DFT results

* Na<sub>2</sub>SiTeO<sub>6</sub> (space group P-1): HSE calculated bandgap 4.48 eV
* HfCuGe<sub>2</sub> (space group P4/nmm): r²SCAN density 10.00 g/cm³, formation energy with respect to competing phases -3 meV/atom, cohesive energy E<sub>c</sub> 4.94 eV per atom, density of states at the Fermi level 0.38 per eV per atom
* HfO<sub>2</sub>:Zr (2 nm, uncomplexed Zr) on SiO<sub>2</sub> (1.25 nm): GGA-PBEsol equivalent oxide thickness t<sub>eq</sub> 1.70 nm
* KCuTe (space group P4/nmm): r²SCAN+rVV10 calculated bandgap 1.00 eV
* Zr<sub>3</sub>Ni<sub>2</sub> (space group Cmmm): r²SCAN density 7.16 g/cm³, formation energy with respect to competing phases 88 meV/atom, cohesive energy E<sub>c</sub> 5.55 eV per atom, density of states at the Fermi level 0.86 per eV per atom
* Cs<sub>4</sub>Sb<sub>2</sub>O<sub>5</sub> (space group Amm2): r²SCAN net magnetization 0.00 μB/atom
* CaCu (space group Pm-3m), (110) surface: RPBE RPBE activation energy for NH<sub>3</sub> dissociation from the gas phase 0.51 eV, activation barrier E<sub>a</sub> for NH<sub>3</sub>(ads) dissociation calculated with the RPBE functional 1.00 eV, E<sub>TS</sub> for NH<sub>3</sub> dissociation in RPBE 0.51 eV, RPBE E<sub>ads</sub>(NH<sub>3</sub>, molecular) -0.49 eV, dissociative chemisorption energy of NH<sub>3</sub> with fragments on neighbouring sites at the RPBE level -0.55 eV
* lithium hexafluoroplumbate(IV) (Li<sub>2</sub>PbF<sub>6</sub>) (space group P-31m), (10-10) surface: DD-RSH-CAM, with the vacuum from r²SCAN+rVV10 ionisation energy (DD-RSH-CAM) 12.93 eV, electron affinity χ calculated with DD-RSH-CAM 4.19 eV
* ScW<sub>2</sub>B<sub>4</sub> (space group Immm): r²SCAN density 10.83 g/cm³, formation energy with respect to competing phases -1 meV/atom, cohesive energy E<sub>c</sub> 7.05 eV per atom, density of states at the Fermi level 0.17 per eV per atom
* Cs<sub>3</sub>Rb<sub>4</sub>GdO<sub>5</sub> (space group P1): r²SCAN (remark: the magnetic order is undecided) largest site-resolved magnetic moment 6.80 μ_B, saturation magnetization 0.24 T, magnetic energy difference ΔE = E<sub>other</sub> − E<sub>FM</sub> (lowest-energy other order) 0.0 meV per magnetic atom
* beta-trilithium nitride, compare: structure: LDA against the same structure LDA energy relative to the lower-energy structure reported for its trial -15 meV/atom
* CsYCdTe<sub>3</sub> (space group Cmcm): r²SCAN+rVV10 density 5.37 g/cm³, formation energy with respect to competing phases -20 meV/atom, cohesive energy E<sub>c</sub> 3.64 eV per atom
* MoS2: monolayer MoS2 with 2 C and 1 O added, and 2 S removed, structure e22684: our DFT code (PBEsol) relative energy (starting structure = 0) 0.03 eV
* SrGa<sub>4</sub> (space group I4/mmm), (110) surface: GGA-PBE surface formation energy 0.69 J/m^2
* carbon-doped GaP with a dopant concentration of 10^18.1 cm⁻³, annealed at 500 °C after growth at 900 °C, an anion share of 0 and a hydrogen pressure of 10^−2 bar: our DFT code (r²SCAN) log10 of the hole concentration in cm⁻³ 18.01, acceptor depth 0.0392 eV, decimal logarithm of the compensation charge density in cm⁻³ 12.48, μ − μ<sub>sat</sub> 0.496 eV
* Ge<sub>5</sub>O<sub>6</sub>F<sub>8</sub> (space group C2/m): HSE calculated bandgap 4.71 eV
* Li<sub>2</sub>B<sub>3</sub>N<sub>3</sub>Te (space group P321): r²SCAN+rVV10 net magnetization 0.00 μB/atom
* GaSb:Cd ([Cd] = 10^19.88 cm⁻³, growth temperature 700 °C, anion share 0.9): HSE (33% exact exchange) defect energies in mass action log10 of the hole concentration in cm⁻³ 19.88, log₁₀ of the solute saturation concentration in cm⁻³ 20.06, μ − μ<sub>sat</sub> -0.0928 eV
* scandium polonide (ScPo) (space group P6<sub>3</sub>/mmc), (10-12) surface: r²SCAN+rVV10 work function 3.16 eV
* KSr5TaO8 (space group Immm): r²SCAN+U, scaled to measurement E(²E) of Mn⁴⁺ from r2SCAN+U 1.90 eV
* zinc monoxide (ZnO) (space group P4<sub>2</sub>/mnm): r²SCAN+rVV10 density 5.53 g/cm³, formation energy with respect to competing phases 38 meV/atom, cohesive energy E<sub>c</sub> 3.89 eV per atom [measured: ZnO (P63mc): cohesive energy 174 kcal/mol, or 3.773 eV per atom; ZnO (zincite, P63mc): density 5.68 g/cm³ (from specific gravity)]
* Sc6WO12 (space group R-3): r²SCAN volume 11.3 Å³ per atom [measured: volume 11.64 Å³/atom (diffraction)]
* tetragonal calcium titanium trioxide: HSE calculated bandgap 3.85 eV [measured: CaTiO3 (Pnma): band gap 3.4 eV (ceramic, approximate)]
* CuSc<sub>2</sub>PTe<sub>2</sub> (space group R3m): r²SCAN+rVV10 formation energy -1.11 eV per atom
* half-Heusler MgCuSb: r²SCAN volume 19.7 Å³ per atom [measured: volume 19.55 Å³/atom (diffraction)]
* Th<sub>16</sub>As<sub>2</sub>O<sub>29</sub> (space group Fmm2): r²SCAN density 9.50 g/cm³, formation energy with respect to competing phases 209 meV/atom, cohesive energy E<sub>c</sub> 7.69 eV per atom
* Cs<sub>3</sub>AcAsO<sub>3</sub>(AsO<sub>4</sub>) (space group P3m1): r²SCAN net magnetization 0.00 μB/atom
* BaAgP (space group P6<sub>3</sub>/mmc), (10-11) surface: r²SCAN surface formation energy 0.71 J/m^2
* LaRuPO (space group P4/nmm): r²SCAN degree of elongation of the equilibrium particle shape 1, Wulff shape flatness 1.28, dominant facet family's share of the equilibrium crystal shape (ECS) area 44 %, Wulff-averaged surface energy 1.34 J/m^2, energy of formation for a particle 5 nanometres in size -2.063 eV per atom, sphericity of the Wulff shape 0.92
* ReIr (space group Pmma), (101) surface: r²SCAN surface formation energy 3.62 J/m^2
* Se in 4 µm of silicon, doped to 1e15 cm⁻³: VASP (PBE, full mesh) first defect level relative to the VBM 0.382 eV, energy of the last level below the conduction-band edge 0.433 eV, base-10 logarithm of the dark current density -16.6 A/cm²
* ScIrB<sub>4</sub> (space group Cmmm), interstitial H: r²SCAN E<sub>b</sub> of one added H atom -1.72 eV, effective volume of one added hydrogen atom 3.9 Å^3, net cell magnetic moment change ΔM for one added H atom 0.00 μ_B